Li3H2F (space group Immm, No. 71)
functional: PBE0-1/3+SOC
lowest Γ-point phonon frequency excluding acoustic modes (imaginary reported as negative): 275.1 cm^-1

Zn5S4Se (space group R3m, No. 160)
functional: DFT-r2SCAN
effective mass of electrons: 0.18 mₑ

NbO (space group Pm-3m, No. 221), +2% (110) biaxial strain
functional: SevenNet-0 (machine-learned potential)
strain energy: 7.521 meV/atom
average of the two in-plane principal stresses (tension taken as positive): 4.664 GPa

MgZn2In2O6 (space group R3m, No. 160), +2% (11-20) biaxial strain
functional: DFT-PBEsol
lowest Γ-point phonon frequency excluding acoustic modes (imaginary reported as negative): 53.63 cm^-1

HfAuIn (space group F-43m, No. 216)
functional: DFT-r2SCAN
a-axis length: 6.422 angstrom
mass density: 12.29 g/cm^3
average nearest-neighbour interatomic distance: 2.781 angstrom
distance from gold to the closest atom in its first coordination shell: 2.781 angstrom
maximum first-shell Au–neighbour separation r_max: 2.781 angstrom

magnesite (MgCO3)
functional: DFT-r2SCAN
remark: without LO-TO splitting
highest-frequency Γ mode without LO–TO splitting: 1460 cm^-1
measured: highest zone-centre phonon = 1446 cm⁻¹ (single crystal, Raman)

Ba2CaO3 (space group C2/c, No. 15), under +3.6% shear between [001] and [010]
functional: DFT-PBEsol
remark: without LO-TO splitting
highest-frequency Γ mode without LO–TO splitting: 551 cm^-1

TiIrRhPt (space group Pmmm, No. 47), -3% strain applied along the [100] axis
functional: DFT-r2SCAN
remark: without LO-TO splitting
highest-frequency Γ mode without LO–TO splitting: 228 cm^-1

Ca2In3GaTe8 (space group Pm), +2.4% biaxial strain in the (010) plane
functional: DFT-HSE06
computed minimum direct band gap: 1.752 eV
strain energy: 7.112 meV/atom
average of the two in-plane principal stresses (tension taken as positive): 1.331 GPa

SrAu2Sn2 (space group I4/mmm)
functional: DFT-PBEsol
ρ0λ along c: 18.85 10⁻¹⁶ Ω m²

Pb4STe3 (space group C2/m)
functional: r2SCAN+SOC
formation energy per atom: -0.43 eV per atom

CsKPdGe2 (space group P-6m2, No. 187), under biaxial strain of +2% in the (10-10) plane, other dimensions fixed
functional: PET-OMAD-S (machine-learned potential)
remark: without LO-TO splitting
highest-frequency Γ mode without LO–TO splitting: 342 cm^-1

RbIr2As2 (space group I4/mmm)
functional: DFT-HSE06
density of states N(E) averaged over approximately EF ± 0.2 eV: 0.214 states/eV per atom

ZrTiSi (space group P4/nmm, No. 129)
functional: DFT-HSE06
density of states N(E) averaged over approximately EF ± 0.4 eV: 0.610 states/eV per atom

BaSrZn (space group P4/mmm)
functional: PET-MAD-S 1.6 (machine-learned potential)
lowest Γ-point phonon frequency excluding acoustic modes (imaginary reported as negative): 29.09 cm^-1

AlMo4 (space group I4/m, No. 87)
functional: EAM (force field)
average volume per atom: 16.0 Å³ per atom

AlPt2In (space group Pmm2, No. 25)
functional: DFT-r2SCAN
formation energy per atom: -0.72 eV per atom

Zn2OS (space group I-42d, No. 122)
functional: DFT (LDA)
mh* (harmonic average over directions): 0.407 mₑ

Zr3TaC (space group Pm-3m, No. 221), in the Ti3TaC lattice
functional: HISS
computed VBM–CBM gap: 0.00 eV

HfRuI6 (space group P-31m)
functional: DFT (LDA)
lowest Γ-point phonon frequency excluding acoustic modes (imaginary reported as negative): -52.73 cm^-1

ZrNbSn (space group I4/mmm, No. 139), under biaxial strain of +3% in the (110) plane, other dimensions fixed
functional: DFT (LDA)
density of states N(E) averaged over approximately EF ± 0.2 eV: 0.599 states/eV per atom
strain energy: 39.07 meV/atom
average of the two in-plane principal stresses (tension taken as positive): 9.463 GPa

TaRh (space group Pnma)
functional: DFT-HSE06
computed VBM–CBM gap: 0.00 eV
measured: TaRh (phase not stated): band gap = 0 eV (a metal, no gap)

Ag2AlGaO4 (space group P-6m2, No. 187), periodic 2/2 multilayer
functional: DFT-r2SCAN
formation energy per atom: -1.83 eV per atom

Y2CuZnP2O2 (space group P-4m2, No. 115), in the Y2CuZnAs2O2 lattice
functional: DFT-r2SCAN
density of states N(E) averaged over approximately EF ± 0.2 eV: 0.197 states/eV per atom